DFT results

Calculations on tetragonal V2CrIr2CuGa2 (P-4m2, no. 115) with MACE-MPA-0 (machine-learned potential) yield a GH of 55.60 GPa, a Hill-averaged Young's modulus of 151.7 GPa, an elastic stiffness coefficient c11 of 306.4 GPa, an elastic stiffness coefficient c12 of 81.12 GPa, an elastic stiffness coefficient c13 of 171.8 GPa and an elastic stiffness coefficient c33 of 211.8 GPa.
Calculations on Ga6AlN3As4 (Imm2) with PET-MAD-S 1.6 (machine-learned potential) (remark: without LO-TO splitting) yield a highest phonon wavenumber at q = 0 (without LO–TO splitting) of 518 1/cm.
Calculations on tetragonal lithium iron(III) oxide (I41/amd, no. 141) (spins 90° spiral) with LDA (remark: doubtful) yield a total energy with respect to the ferromagnetically initialised state of 34.50 meV per Fe atom.
Calculations on Mg7Sn (Fm-3m) (+3% biaxial strain in the (001) plane) with PET-MAD-S 1.6 (machine-learned potential) yield a mean atomic volume of 23.3 Å³ per atom.
With mBEEF, we obtain for monoclinic molybdenum disulphide (C2/m, no. 12) (remark: doubtful: it includes the strain energy of another functional's geometry) a formation enthalpy of -0.65 eV atom⁻¹. Experiment gives MoS2 (P63/mmc) a formation enthalpy of -65.8 kcal/mol (298 K).
With HSE06, we obtain for Ca4Al4P4CN3 (I4mm) a calculated Eg of 0.00 eV.
With PBEsol, we obtain for cubic LiTiRhPb (F-43m, no. 216) (remark: without LO-TO splitting) a highest phonon wavenumber at q = 0 (without LO–TO splitting) of 386 1/cm.
With PBEsol, we obtain for rhombohedral Co6Al (R-3, no. 148) (at 6 GPa) a total magnetic moment per atom of 1.27 Bohr magnetons per atom.
Calculations on rhombohedral CeNF (R-3m, no. 166) (+5.4% shear strain between [1-100] and [0001]) with PBEsol (remark: doubtful) yield a direction-averaged hole mass mh (harmonic mean) of 1.403 mₑ.
Calculations on chalcopyrite CuBSe2 (at 3 GPa) with DD-RSH-CAM yield a calculated direct gap Eg,dir of 2.529 eV.
With HSE06+D3, we obtain for α-mercury sulfide (at 1.5 GPa) an electron band mass of 0.46 mₑ. Experimentally, HgS (β, F-43m) at ambient pressure has an electron mass of 0.028 m_e.
Calculations on trigonal Mg2Y3Al (P-3m1, no. 164) (on the lattice of Mg2Y3In) with HSE06 yield a calculated Eg of 0.00 eV.
With PBEsol, we obtain for Ir5Ni7 (P3m1) a formation enthalpy of 0.10 eV atom⁻¹.
Calculations on orthorhombic SiH3BrClF (Pnma, no. 62) with LDA (remark: doubtful) yield a direction-averaged hole mass mh (harmonic mean) of 3.684 mₑ.
With rSCAN, we obtain for rhombohedral CaCu3SiGe3O12 (R-3, no. 148) (remark: doubtful: it includes the strain energy of another functional's geometry) a formation enthalpy of -1.84 eV atom⁻¹.
Calculations on tetragonal Ca2FeO3Cl (P4/nmm, no. 129) with LDA yield a density of states N(E) averaged over approximately EF ± 0.4 eV of 0.341 states/eV per atom, a spin polarization P close to the Fermi level of -73.18 % and a largest on-site spin moment of 3.668 μB. Measurements on it find an ordered moment of 3.89 μB (for Fe, 4 K, neutron powder diffraction).